DFT results

formula & symmetry & system & experimental value & theory & remark & E_vac − E_CBM [eV] \\
\hline
schafarzikite-type MnO4Sb2(110) surface & - & O termination above Sb and O, from the bulk band edges & - & HSE & - & 3.6 \\
BaHfO8V2(10-12) surface & #164 & O termination above O, from the bulk band edges & - & r²SCAN & - & 4.2 \\
ordered Mg0.2Cd0.8Te(100) surface & #119 & MgCd4Te5 termination above MgCd4Te5, from the bulk band edges & - & HSE & - & 4.0 \\
Ba5O6Sr(10-1) surface & #12 & Ba5O6Sr termination above Ba5O6Sr, from the bulk band edges & - & r²SCAN & - & 0.9 \\
NiO4Se(110) surface & #63 & O termination above Se and 2 O, from the bulk band edges & - & r2SCAN+U & - & 6.9 \\
AgSe4Sn2Y(100) surface & #10 & half a layer of YSn termination above 2 Se, from the bulk band edges & - & HSE & - & 3.3 \\
Ba2Fe3LaO9(10-11) surface & #164 & half a layer of FeO2 termination above LaO, FeO2 and BaO, from the bulk band edges & - & r²SCAN & - & 4.3 \\
Ag2AlBO4(123) surface & #82 & O termination above Ag (out of AgO) and Ag, from the bulk band edges & - & HSE & - & 3.4 \\
CaCrF5(11-2) surface & #15 & F termination above F, F and Ca2Cr2F4, from the bulk band edges & - & r2SCAN+U & - & 4.0 \\
NbO8Se2Y(010) surface & #64 & half a layer of O termination above O, from the bulk band edges & - & r²SCAN & - & 4.3 \\
CrF6Zn(0001) surface & #148 & half a layer of Zn termination above 3 F, from the bulk band edges & - & HSE & - & 7.9 \\
MnSe4Y2(111) surface & #227 & half a layer of Y termination above Mn, from the bulk band edges & - & r2SCAN+rVV10 & - & 3.5 \\
Cl3NdO12(10-11) surface & #176 & O (out of 4 O) termination above O (out of ClO), O (out of ClO), Cl (out of ClO), O, Cl (out of ClO), 3 O (out of 4 O) and O, from the bulk band edges & - & r²SCAN & 4f levels left out & 3.5 \\
InGaAs2 & I-42d & (001) surface, ending in half a plane of As over InGa, from the bulk band edges & - & HSE & - & 4.4 \\
CO7SiY2(100) surface & #2 & O termination above 2 O, from the bulk band edges & - & r²SCAN & - & 2.0 \\
PtSnSe & Pca21 & (021) surface, ending in half a plane of Se over Sn, Pt, Se and Sn, from the bulk band edges & - & HSE & - & 4.5 \\
ordered Hg0.125Cd0.875Te(110) surface & #216 & Cd4Te4 termination above HgCd3Te4, from the bulk band edges & - & r2SCAN+rVV10 & - & 4.6 \\
CaIr2P2(10-10) surface & #154 & half a layer of P termination above Ca, from the bulk band edges & - & r²SCAN & - & 3.2 \\
kyanite (Al2O5Si) & - & (001) slab, 2 O termination above Al and O, from the bulk band edges & - & HSE & - & 1.2 \\
ordered Ge0.4375Si0.5625(10-4) surface & #1 & Ge3Si5 termination above Ge4Si4, from the bulk band edges & - & r²SCAN & - & 4.2 \\
F6Rb2U(021) surface & #63 & F termination above Rb and 3 F, from the bulk band edges & - & r2SCAN+U & - & 2.7 \\
zinc-blende CdS(110) surface & - & CdS termination above CdS, from the bulk band edges & CdS (P63mc): electron affinity 4.8 eV (single crystal, photoemission) & HSE & - & 4.5 \\
Ba6Y2Ti4O17 & P63/mmc & (10-10) surface, ending in 2 O (out of Ba4Ti4O6) over 2 O, Ba4Ti4O4 (out of Ba4Ti4O6) and 8 O, from the bulk band edges & - & r²SCAN & - & 2.6 \\
CaCuSe3Y(010) surface & #63 & Ca termination above 2 Se, from the bulk band edges & - & HSE & - & 2.2 \\
In2O6Sr3(103) surface & #139 & Sr termination above 2 O, from the bulk band edges & - & r²SCAN & - & 2.0 \\
Al2S3SeZn(001) surface & #1 & half a layer of Al termination above 2 S, from the bulk band edges & - & r²SCAN & - & 3.7 \\
C14H28Cu2O20(010) surface & #2 & H (out of HO) termination above H, H (out of H2O), HO (out of H2O), O (out of HO) and H, from the bulk band edges & - & HSE & - & 2.7 \\
O4SrTm2(100) surface & #62 & half a layer of Sr termination above O, from the bulk band edges & - & r²SCAN & 4f levels left out & -0.7 \\
CaO(100) surface & - & CaO termination above CaO, from the bulk band edges & CaO (Fm-3m): electron affinity 0.8 eV (approximate) & r²SCAN & - & 0.2 \\
huntite-type B4Fe3O12Sm(10-11) surface & - & O termination above O and B, from the bulk band edges & - & r2SCAN+U & 4f levels left out & 4.4 \\
Fe2O9Se3(10-10) surface & #176 & O termination above Se and 2 O, from the bulk band edges & - & HSE & - & 4.8 \\
O12Sc2W3(100) surface & #60 & O termination above O and WO, from the bulk band edges & - & HSE & - & 3.7 \\